formula	symmetry	case	method	remark	result	experimental value
rhombohedral Ga7P4N3	R3m	-	mBEEF	doubtful: it includes the strain energy of another functional's geometry	heat of formation -0.2 eV/atom	-
orthorhombic CsBa2TaO5	Immm	-	HSE06 hybrid DFT	-	calculated minimum vertical band gap 4.762 eV	-
tetragonal PtPdGe4	P4/mmm	in the PtPdSn4 lattice	HSE06 hybrid DFT	-	calculated electronic band gap 0.0 eV	-
Cd3Sn3Se2Te4	C2/m	-	r2SCAN meta-GGA	-	calculated electronic band gap 0.0 eV	-
HfZrCu4	F-43m	-	DFT (PBEsol)	-	lowest ω_opt(Γ) (< 0 if imaginary) 81.92 1/cm	-
tetragonal scheelite BiVO4	I41/a	-1.5% biaxial strain in the (110) plane	r2SCAN meta-GGA	-	c lattice constant 11.45 Å; mass per unit volume 7.173 g cm⁻³; mean NN distance 1.834 Å; shortest bond length from V to its first coordination sphere 1.720 Å; maximum first-shell V–neighbour separation r_max 1.723 Å; strain perpendicular to the (110) plane 1.434 %	unstrained BiVO4 (pucherite, Pbcn): density = 6.57 g/cm³; unstrained BiVO4 (tetragonal scheelite type, I41/a): a = 5.147, c = 11.722 Å
hexagonal molybdenum mononitride	P6_3/mmc	-	DFT (PBEsol)	-	V/N 10 Å^3/atom	MoN (P63mc): volume = 10.01 Å³/atom (diffraction)
tetragonal Ag2CdGeS4	I-42m	ε_[100] = -2%, uniaxial	PET-OMat-S (machine-learned potential)	-	V/N 24 Å^3/atom	-
HfMnRuRh	F-43m	-	OFR2	-	heat of formation -0.5 eV/atom	-
monoclinic Ba2MgTeO6	C2/m	in the Sr2MgTeO6 lattice	HSE06 hybrid DFT	-	calculated minimum vertical band gap 4.690 eV	-
orthorhombic VCr3	Immm	-	DFT (PBEsol)	-	bulk elastic modulus 261 GPa	-
cubic SrCaAuBi	F-43m	-	DFT (PBEsol)	-	bulk elastic modulus 44 GPa	-